First-principles data

| compound | space group | system | functional | atomic volume [Å3/atom] | measured |
|---|---|---|---|---|---|
| GaSn₃C₃N | Pm | - | LDA | 14.3 | - |
| Ti₂Zr₂GeSi | P4mm | - | r2SCAN | 18.2 | - |
| Pb₃SnS₂Se₂ | Cmmm | external pressure of 6 GPa | PBEsol | 24.3 | - |
| Ti₂O₃ | C2/m | - | SevenNet-l3i5 (machine-learned potential) | 10.8 | Ti2O3 (R-3c): volume = 10.44 Å³/atom (diffraction) |